When Na3PO2S2 (space group Cmc21) is calculated with r²SCAN+rVV10, the volume is 18 Å³/atom. Experimentally, Na3PO2S2 (Pbca) has a volume of 18.17 Å³/atom (diffraction).
When TiRhPdGa (space group F-43m, No. 216) is calculated with r²SCAN, the volume is 15 Å³/atom.
We ran r²SCAN+rVV10 on ZnAl2GeN4 (space group Cmc21, No. 36) and found that its volume is 11 Å³/atom.
When YScRh5P2 (space group P4/mmm, No. 123) is calculated with r²SCAN, the volume is 15 Å³/atom.
We ran r²SCAN on Li2MgSiS4 (space group I-4) and found that its volume is 20 Å³/atom.
We ran r²SCAN on Li3MgB4 (space group P-6m2, No. 187) and found that its volume is 12 Å³/atom.
When RbBO2 (space group Fd-3m) is calculated with LDA, the volume is 10 Å³/atom. Measurements on RbBO2 (R-3c) find a volume of 16.12 Å³/atom (293 K, diffraction).
We ran r²SCAN on Rb2ZnTiO4 (space group Pc, No. 7) and found that its volume is 18 Å³/atom.
When alpha-quartz-type GaAsO4 (space group P3121) is calculated with r²SCAN+rVV10, the volume is 13 Å³/atom. In the lab, GaAsO4 (P3121) shows a volume of 13.61 Å³/atom (173 K, diffraction).
We ran optB86b-vdW on cubic BaF2 (space group Fm-3m) and found that its volume is 20 Å³/atom. Experiment gives it a volume of 19.86 Å³/atom (diffraction).
When KMg4InAs4 (space group I-4m2, No. 119) is calculated with r²SCAN, the volume is 26 Å³/atom.
When RbGaSb2 (space group P21/m, No. 11) is calculated with r²SCAN+rVV10, the volume is 35 Å³/atom.
When Hf2InC MAX phase (space group P63/mmc, No. 194) is calculated with r²SCAN, the volume is 18 Å³/atom.
We ran r²SCAN on MnCoAs2 (space group P-3m1, No. 164) and found that its volume is 15 Å³/atom.
We ran r²SCAN on SrCa2Cd2 (space group P4/mbm, No. 127) and found that its volume is 34 Å³/atom.
When CsAlH5As3O12 (space group Cc, No. 9) is calculated with r²SCAN, the volume is 12 Å³/atom. Experiment gives it a volume of 11.69 Å³/atom (293 K, diffraction).
When Cs3K2ThP3 (space group C2/m, No. 12) is calculated with r²SCAN, the volume is 40 Å³/atom.
When NaRa3 (space group P63/mmc, No. 194) is calculated with r²SCAN, the volume is 66 Å³/atom.
When Mg(SeCN)2 (space group C2/m, No. 12) is calculated with r²SCAN+rVV10, the volume is 19 Å³/atom.
We ran r²SCAN+D4 on MoO3·H2O (space group Ama2) and found that its volume is 11 Å³/atom.
When HfTcBeB (space group Amm2, No. 38) is calculated with r²SCAN, the volume is 12 Å³/atom.
We ran r²SCAN on NaBiO2 (space group C2/c, No. 15) and found that its volume is 16 Å³/atom. As measured, it has a volume of 15.60 Å³/atom (diffraction).
We ran r²SCAN on CsTe2O6 (space group R-3m) and found that its volume is 16 Å³/atom. In experiments on it, the volume is 15.51 Å³/atom (110 K, diffraction).
We ran r²SCAN+rVV10 on Sb4Te2Se (space group R-3m, No. 166) and found that its volume is 31 Å³/atom.
We ran HSE06+D3 on MgSb2Po2I4 (space group P3m1, No. 156) and found that its volume is 34 Å³/atom.
When alpha-PbSnF4 (space group P4/nmm) is calculated with GGA-PBEsol, the volume is 16 Å³/atom.
When Ag3GaBr2Cl4 (space group P31m, No. 157) is calculated with r²SCAN+D4, the volume is 31 Å³/atom.
We ran r²SCAN+rVV10 on BeNF7 (space group Cmc21, No. 36) and found that its volume is 12 Å³/atom.
We ran r²SCAN+rVV10 on Li3Al2 (space group P63/mmc) and found that its volume is 18 Å³/atom.
When LiGe2N3 (space group Cmc21) is calculated with r²SCAN+rVV10, the volume is 11 Å³/atom.
When Ge3Ir2Te3 (space group R-3, No. 148) is calculated with r²SCAN+rVV10, the volume is 23 Å³/atom.
When Ni3Be2Si4 (space group P-3m1, No. 164) is calculated with r²SCAN, the volume is 12 Å³/atom.